r²SCAN+rVV10 gives Zn2NO3Cl3 in C2 (remark: without LO-TO splitting) a top optical phonon of 1470 cm-1.
r2SCAN gives Li2PoO3 in C2/m (remark: without LO-TO splitting) a top optical phonon of 517 cm-1.
r²SCAN+rVV10 gives ZnCl2O8 in P21/c (remark: without LO-TO splitting) a top optical phonon of 1280 cm-1.
r2SCAN predicts that NaICl4 in P4/mbm (remark: without LO-TO splitting) has a top optical phonon of 279 cm-1.
r2SCAN gives the barium titanium oxide BaTiO3 in I-43m (remark: without LO-TO splitting) a top optical phonon of 747 cm-1. Measurements on BaTiO3 (P4mm) find a highest zone-centre phonon of 515 cm⁻¹ (single crystal, Raman).
r2SCAN gives the rubidium silver niobium oxide RbAgNb2O6 in R3m (remark: without LO-TO splitting) a top optical phonon of 895 cm-1.
r2SCAN predicts that W2NaO6F in Cc (remark: without LO-TO splitting) has a top optical phonon of 1011 cm-1.
r²SCAN+rVV10 gives WO7Se2 in P1 (remark: without LO-TO splitting) a top optical phonon of 967 cm-1.